Crystal; Symmetry; System; Method; Atomic volume [Å3/atom]; lab value
ordered InP0.5As0.5; P3m1; -; GFN1-xTB (tight binding); 27.3; -
ordered In0.5Sc0.25Al0.25N; Cm; -; PET-OMat-S (machine-learned potential); 14.2; -
GaSb3SeTe5; Imm2; +2% [010] uniaxial strain; CHGNet 0.3.0 (machine-learned potential); 31.0; -
ordered Ta0.5Nb0.5N; Imm2; -; PW91; 10.9; -
27R-carborundum; R3m; biaxial ε_∥ = +2%, (0001) plane; Tersoff (force field); 10.1; unstrained SiC (27-layer polytype, R3m): volume = 10.34 Å³/atom (diffraction)
SnTiSr2O6; Pmm2; at 2.5 GPa; PET-OMat-S (machine-learned potential); 13.0; -
Hg6PBi; P-6m2; -; PBE+D3(BJ); 23.9; -
MnP-type platinum monosilicide; -; at 12 GPa; rev-vdW-DF2; 14.4; PtSi (Pnma) at ambient pressure: volume = 14.79 Å³/atom (diffraction)